tetragonal SrRuIrAs2 in I-4m2, #119 by PET-OMAD-S (machine-learned potential) -> G_H 33.40 GPa, VRH Young's modulus 87.76 GPa, elastic stiffness coefficient c11 181.3 GPa, elastic stiffness coefficient c12 77.18 GPa, elastic stiffness coefficient c13 53.19 GPa, elastic stiffness coefficient c33 71.68 GPa
tetragonal IrCuAl6 in P4/mmm, #123 by PET-MAD-S 1.6 (machine-learned potential) -> G_H 58.26 GPa, VRH Young's modulus 151.6 GPa, elastic stiffness coefficient c11 207.5 GPa, elastic stiffness coefficient c12 94.00 GPa, elastic stiffness coefficient c13 85.46 GPa, elastic stiffness coefficient c33 196.1 GPa
hexagonal Hf2S in P6_3/mmc, #194 by PET-OMAD-S (machine-learned potential) -> G_H 67.88 GPa, VRH Young's modulus 172.2 GPa, elastic stiffness coefficient c11 181.3 GPa, elastic stiffness coefficient c12 78.07 GPa, elastic stiffness coefficient c13 89.70 GPa, elastic stiffness coefficient c33 255.6 GPa
orthorhombic YTaO4 in Cmc2_1, #36 by SevenNet-l3i5 (machine-learned potential) -> G_H 63.50 GPa, VRH Young's modulus 158.6 GPa, Poisson's ratio (Voigt–Reuss–Hill average) 0.249, aggregate compressional wave velocity V_P 5.297 km/s, shear sound speed (polycrystalline) 3.062 km/s, elastic Debye temperature θ_D 423.5 K [observed: YTaO4 (P2/c): Young's modulus 182 GPa (film, nanoindentation)]
cubic LiZrIrSn in F-43m, #216 by PET-OMAD-S (machine-learned potential) -> G_H 61.50 GPa, VRH Young's modulus 160.7 GPa, elastic stiffness coefficient c11 185.1 GPa, elastic stiffness coefficient c12 115.5 GPa, elastic stiffness coefficient c44 89.96 GPa, Poisson's ratio (Voigt–Reuss–Hill average) 0.307
tetragonal Nb6MoZn in I4/mmm, #139 by PET-OMat-S (machine-learned potential) -> G_H 28.83 GPa, VRH Young's modulus 81.73 GPa, elastic stiffness coefficient c11 214.4 GPa, elastic stiffness coefficient c12 147.4 GPa, elastic stiffness coefficient c13 136.2 GPa, elastic stiffness coefficient c33 216.7 GPa
In5As2Sb3 in I-4m2 by PET-OMAD-S (machine-learned potential) -> G_H 21.09 GPa, VRH Young's modulus 54.91 GPa, elastic stiffness coefficient c11 79.82 GPa, elastic stiffness coefficient c12 22.01 GPa, elastic stiffness coefficient c13 37.71 GPa, elastic stiffness coefficient c33 61.45 GPa
monoclinic BiSbSTe2 in P2/m, #10 by rVV10 -> G_H 19.53 GPa, VRH Young's modulus 49.27 GPa, highest Γ-point phonon frequency of the simulation cell 191.7 cm^-1, Poisson's ratio (Voigt–Reuss–Hill average) 0.262
BaTiAsPS8 in P3 by PET-OMAD-S+D3(BJ) (machine-learned potential) -> G_H 30.26 GPa, VRH Young's modulus 72.97 GPa, highest Γ-point phonon frequency of the simulation cell 584.8 cm^-1, Poisson's ratio (Voigt–Reuss–Hill average) 0.206, aggregate compressional wave velocity V_P 4.662 km/s, shear sound speed (polycrystalline) 2.837 km/s
trigonal Sn3Ge2Si3 in P3m1, #156 by HSE06 -> G_H 36.26 GPa, VRH Young's modulus 91.09 GPa, elastic stiffness coefficient c11 105.2 GPa, elastic stiffness coefficient c12 41.53 GPa, elastic stiffness coefficient c13 29.98 GPa, elastic stiffness coefficient c33 149.8 GPa
rhombohedral NaLi2As in R3m, #160 by PET-OMat-S (machine-learned potential) -> G_H 16.11 GPa, VRH Young's modulus 38.78 GPa, elastic stiffness coefficient c11 72.41 GPa, elastic stiffness coefficient c12 12.88 GPa, elastic stiffness coefficient c13 2.41 GPa, elastic stiffness coefficient c33 33.29 GPa
rhombohedral Mg3HgSe2Te2 in R3m, #160 by PET-OMat-S+D3(BJ) (machine-learned potential) -> G_H 13.30 GPa, VRH Young's modulus 36.07 GPa, elastic stiffness coefficient c11 62.60 GPa, elastic stiffness coefficient c12 31.72 GPa, elastic stiffness coefficient c13 30.23 GPa, elastic stiffness coefficient c33 65.59 GPa
rhombohedral In3Al2NSb4 in R3m, #160 by PET-OMat-S (machine-learned potential) -> G_H 12.23 GPa, VRH Young's modulus 33.54 GPa, elastic stiffness coefficient c11 55.40 GPa, elastic stiffness coefficient c12 41.11 GPa, elastic stiffness coefficient c13 28.13 GPa, elastic stiffness coefficient c33 90.15 GPa
LuNbO4 in Cmcm by SevenNet-0 (machine-learned potential) -> G_H 31.20 GPa, VRH Young's modulus 81.03 GPa, Poisson's ratio (Voigt–Reuss–Hill average) 0.299, aggregate compressional wave velocity V_P 4.361 km/s, shear sound speed (polycrystalline) 2.337 km/s, elastic Debye temperature θ_D 307.8 K
trigonal CdSnSeO6 in P312, #149 by PBEsol -> G_H 48.74 GPa, VRH Young's modulus 129.4 GPa, elastic stiffness coefficient c11 267.6 GPa, elastic stiffness coefficient c12 138.8 GPa, elastic stiffness coefficient c13 67.35 GPa
rhombohedral InAl5Sb6 in R3, #146 by PBEsol -> G_H 26.72 GPa, VRH Young's modulus 68.38 GPa, elastic stiffness coefficient c11 91.01 GPa, elastic stiffness coefficient c12 36.24 GPa, elastic stiffness coefficient c13 26.39 GPa
orthorhombic MgScInS4 in Imma, #74 by PET-OMAD-S (machine-learned potential) -> G_H 27.65 GPa, VRH Young's modulus 73.58 GPa, Poisson's ratio (Voigt–Reuss–Hill average) 0.330, aggregate compressional wave velocity V_P 5.621 km/s, shear sound speed (polycrystalline) 2.829 km/s, elastic Debye temperature θ_D 340.0 K
tetragonal Mg2Pd in I4/mcm, #140 by PBEsol -> G_H 29.38 GPa, VRH Young's modulus 76.64 GPa, elastic stiffness coefficient c11 93.99 GPa, elastic stiffness coefficient c12 66.74 GPa, elastic stiffness coefficient c13 31.58 GPa, elastic stiffness coefficient c33 140.2 GPa
Y3InO in Pm-3m by MACE-MPA-0 (machine-learned potential) -> G_H 46.38 GPa, VRH Young's modulus 114.2 GPa, elastic stiffness coefficient c11 126.9 GPa, elastic stiffness coefficient c12 42.61 GPa, elastic stiffness coefficient c44 49.43 GPa, Poisson's ratio (Voigt–Reuss–Hill average) 0.231
cubic SrSnCl6 in Fm-3m, #225 by PBEsol -> G_H 8.42 GPa, VRH Young's modulus 22.71 GPa, elastic stiffness coefficient c11 65.50 GPa, elastic stiffness coefficient c12 4.71 GPa, elastic stiffness coefficient c44 2.14 GPa
SrCaCd4O6 in C2 by MACE-MPA-0+D3(BJ) (machine-learned potential) -> G_H 48.39 GPa, VRH Young's modulus 126.8 GPa, highest Γ-point phonon frequency of the simulation cell 451.8 cm^-1, energy relative to the composition-weighted average of SrCa5O6 and SrCd5O6 in their C2/m forms -6.283 meV per atom, Poisson's ratio (Voigt–Reuss–Hill average) 0.310, aggregate compressional wave velocity V_P 5.121 km/s
rhombohedral HgGa4Bi4Te in R3m, #160 by PET-OMat-S (machine-learned potential) -> G_H 17.42 GPa, VRH Young's modulus 44.82 GPa, elastic stiffness coefficient c11 60.60 GPa, elastic stiffness coefficient c12 22.47 GPa, elastic stiffness coefficient c13 20.09 GPa, elastic stiffness coefficient c33 68.06 GPa
cubic Cs2SrCaBr6 in Fm-3m, #225 by PBEsol -> G_H 9.46 GPa, VRH Young's modulus 24.62 GPa, elastic stiffness coefficient c11 48.18 GPa, elastic stiffness coefficient c12 6.79 GPa, elastic stiffness coefficient c44 5.26 GPa
orthorhombic CaSnSSe in Pmm2, #25 by PBEsol -> G_H 27.44 GPa, VRH Young's modulus 69.54 GPa, Poisson's ratio (Voigt–Reuss–Hill average) 0.267, aggregate compressional wave velocity V_P 4.359 km/s, shear sound speed (polycrystalline) 2.457 km/s, elastic Debye temperature θ_D 279.6 K